First-principles data

| compound | symmetry | system | theory | remark | result | experimental value |
|---|---|---|---|---|---|---|
| LaNiBN | P4/nmm | - | PBEsol | - | electrical resistivity of a square nanowire 8 nm wide at 300 K 30.1 micro-ohm cm | - |
| intermetallic Ru$_{3}$Rh$_{7}$ | P-6m2 | - | r2SCAN | - | ΔH$_{f}$ 0.0 eV per atom | - |
| strontium vanadium oxide SrV$_{2}$O$_{6}$ | Pbcn | - | r2SCAN | - | ν of the most intense IR absorption 584 cm^-1; maximum IR mode intensity 2374 km/mol per formula unit; total integrated infrared absorption intensity per unit volume 106.16 km/mol per Å³; strongest IR peak intensity normalized to the sum of all IR intensities 20 %; highest zone-centre vibrational wavenumber excluding the longitudinal-optical (LO) shift 983 cm^-1 | - |
| Mg5RhPb | P4/mmm | - | r2SCAN | - | ΔH$_{f}$ -0.3 eV per atom | - |
| Cs2AgBiBr6 | Fm-3m | - | r2SCAN+rVV10, averaged at 300 K | - | average hole effective mass 0.41 m_0 | - |
| Bi$_{2}$OSe$_{2}$ | P4/nmm | temperature: 600, carriers: electrons, doping: 19 | r2SCAN | - | μ$_{e}$ (AMSET, 600 K, second-best axis) 118 cm²/(V s); POP share of the total electron scattering rate at 600 K (pure crystal) 90 %; inverse electron lifetime due to polar phonons in the impurity-free crystal at 600 K 137.6 per ps; electron mobility at n = 10¹⁹ cm⁻³ and 600 K (AMSET) 74 cm²/(V s); electrical conductivity at an electron concentration of 10¹⁹ cm⁻³ and 600 K (AMSET) 130 S/cm; AMSET-calculated best-axis power factor (PF) at 600 K, maximized over electron concentration 24.5 μW/(cm K²) | - |
| chalcopyrite CuGaTe$_{2}$ | I-42d | temperature: 300 | Boltzmann equation in r2SCAN | - | average κ$_{L}$ at 300 K (BTE, r2SCAN) 11.86 W/m·K; lowest directional κ$_{L}$ at 300 K (r2SCAN) 11.9 W/m·K; ratio of largest to smallest principal lattice thermal conductivity at 300 K from the phonon Boltzmann equation at the r²SCAN level 1.00; ⟨Γ/ω⟩ (phonon BTE, r2SCAN, 300 K) 0.99 %; proportion of κ$_{L}$ due to wave-like phonon tunnelling at 300 K (Boltzmann equation, r2SCAN) 1.25 % | thermal conductivity = 6.7 W/(m K) (300 K, less the electrons' part, lattice part) |
| α-LiFeO2-type LiInO$_{2}$ | - | - | an optimally tuned hybrid (PBE-based, with a spin-orbit correction) | - | computed band gap indirectness (E$_{dir}$ − E$_{g}$) from the optimally tuned hybrid 0.79 eV | - |
| yttrium scandium oxide Y$_{7}$ScO$_{12}$ | C2/c | - | r2SCAN0 | - | optical permittivity ε$_{opt}$ 3.46; lowest zone-center optical phonon frequency 115 cm^-1; maximum zone-center phonon frequency with LO-TO splitting 652 cm^-1 | - |
| CaY3In4 | R-3m | - | linear response in r2SCAN | - | electron-phonon coupling strength 0.39 | - |
| calcium tantalum nitride CaTa$_{2}$N$_{3}$ | P6$_{3}$/mcm | - | r2SCAN | - | magnetization M 0.0 μ_B/atom | - |
| Ga4Mg2Sm | Immm, No. 71 | - | r2SCAN | 4f moments left out | magnetization M 0.0 μ_B/atom | - |
| intermetallic MgAu$_{3}$ | Pm-3m | - | r2SCAN | - | volumetric mass density 14.77 g/cm^3; decomposition energy ΔE$_{d}$ (compound minus competing phases) 18 meV per atom; cohesive energy E$_{c}$ 3.39 eV per atom; density of states at the Fermi level 0.29 per eV per atom | - |
| face-centered cubic Zr | - | - | r2SCAN | - | magnetization M 0.0 μ_B/atom | - |
| lithium barium titanium oxide Li$_{2}$Ba$_{6}$Ti$_{16}$O$_{39}$ | C2/m | - | r2SCANh | - | computed bandgap energy 3.8 eV | - |
| Ag3Te2S | Cmcm | (132) surface | r2SCAN+rVV10 | - | E$_{surf}$ 0.4 J/m² | - |